Simulation summary

* zinc chloride, ultrathin sheet, strained -1% along both in-plane axes: HSE06@PBE theoretical smallest direct gap 6.014 eV
* Na5Cl3Br2 (Immm): HSE06@PBE theoretical smallest direct gap 5.489 eV
* TiSi3O8 (Fmm2): r2SCAN theoretical smallest direct gap 4.796 eV
* beta-AlGaO3, +3.6% isotropic strain within the (010) plane: RPBE theoretical smallest direct gap 2.661 eV [observed: AlGaO3 (alloy, R-3c): band gap 6.45 eV (film, XPS energy-loss onset)]
* Cs2HfCl6 (Fm-3m): AM05 theoretical smallest direct gap 4.265 eV [observed: optical gap 5.6 eV (powder, photoluminescence excitation maximum of the intrinsic 375 nm emission)]
* titanium dioxide (P3_221), -2.4% isotropic strain within the (11-20) plane: HSE06 theoretical smallest direct gap 5.238 eV [observed: unstrained TiO2 (anatase, I41/amd): smallest direct gap 3.5 eV]
* Pb5STe4 (I4/mmm): AM05 theoretical smallest direct gap 0.452 eV
* BiFeV (F-43m): GW (G₀W₀@PBE) theoretical smallest direct gap 0.929 eV
* ScAlN2 (Pna21), -0.75% biaxial strain in the (100) plane: HSE06 theoretical smallest direct gap 3.731 eV
* Ge2BiSbS5 (Cm): PBE theoretical smallest direct gap 0.272 eV
* GeSiO4 (P6_3), keeping the SnSiO4 lattice: r2SCAN theoretical smallest direct gap 4.093 eV
* In2GaP3 (I-4m2), -3% biaxial strain in the (110) plane, other dimensions held: PBEsol theoretical smallest direct gap 0.999 eV
* TiZrCa2O6 (Amm2): PBE theoretical smallest direct gap 3.306 eV
* Ba2ZrSnO6 (Fm-3m), +1.2% shear strain between [001] and [110]: PBEsol theoretical smallest direct gap 4.207 eV [observed: unstrained BaZr0.5Sn0.5O3 (alloy, Pm-3m): band gap 4.2 eV (UV-vis diffuse reflectance at room temperature)]
* alpha-selenium monobromide: GW (G₀W₀@PBE) theoretical smallest direct gap 2.165 eV
* Mo2WSi6 (C222): PBE0 theoretical smallest direct gap 1.784 eV
* B1 sodium bromide: GW (G₀W₀@PBE) theoretical smallest direct gap 6.755 eV [observed: band gap 7.5 eV (NaCl structure)]
* K2NaAlF6 (Fm-3m), -0.75% biaxial strain in the (111) plane: HSE06@PBE theoretical smallest direct gap 9.460 eV
* AlGaIn2P4 (Cm): PBE theoretical smallest direct gap 0.990 eV
* GaCdS2Cl (P2/m): LDA theoretical smallest direct gap 0.752 eV
* InAgAsCl (P3m1), -1% isotropic strain within the (0001) plane: HSE06@PBE theoretical smallest direct gap 1.014 eV
* GeSi5C6 (P3m1), keeping the SnSi5C6 lattice: GFN1-xTB (tight binding) theoretical smallest direct gap 2.978 eV
* bismuth oxyselenide (I4/mmm): GW (G₀W₀@PBE) theoretical smallest direct gap 2.078 eV
* α-Si3N4 (P31c), -1% biaxial strain in the (0001) plane: HSE06@PBE theoretical smallest direct gap 6.360 eV [observed: unstrained Si3N4 (P31c): optical gap 5.6 eV (powder, diffuse reflectance edge)]